| Formula | Symmetry | Case | Theory | Remark | Theoretical VBM–CBM gap [eV] | experiment |
|---|---|---|---|---|---|---|
| hexagonal C1 Ni3 | P6322, #182 | - | PBEsol+DMFT | - | 0.0 | - |
| orthorhombic Br4 Hg1 Li2 | Aem2, #39 | - | DFT-HSE06 | - | 3.2 | - |
| hexagonal Ba1 Si2 | P6/mmm, #191 | - | rVV10+SOC | - | 0.0 | Ba1 Si2 (Pnma): band gap 1.24 eV (diffuse reflectance) |
| orthorhombic Er1 I1 Se1 | Pmmn, #59 | +1% biaxial strain in the (001) plane, other dimensions held | HSE06+D3(BJ) | not the ground state; doubtful | 2.9 | - |
| trigonal C4 Mo1 Si2 Ta1 | P3m1, #156 | at 2 GPa | DFT-HSE06 | - | 0.0 | - |
| orthorhombic As1 In6 Sb5 | Pmm2, #25 | - | PBEsol+D3(BJ) | - | 0.0 | - |
| triclinic Al1 Cd1 Ga1 S1 Se2 Te1 | P1, #1 | on the lattice of MgGaAlSe2TeS | TPSSh | - | 2.3 | - |
| rhombohedral Hg6 S3 Se2 Te1 | R3m, #160 | - | DFT-HSE06 | - | 0.0 | - |
| tetragonal Ga2 S2 Te1 | I41md, #109 | - | DFT-HSE06 | - | 3.1 | - |
| trigonal Hg5 Se4 Te1 | P3m1, #156 | -1% uniaxial strain along [0001] | HSE03 | - | 0.0 | - |
| monoclinic N4 Sc3 V1 | P2/c, #13 | - | optPBE-vdW | - | 0.0 | - |
| Co4Ga | I4/m | - | TM | - | 0.0 | - |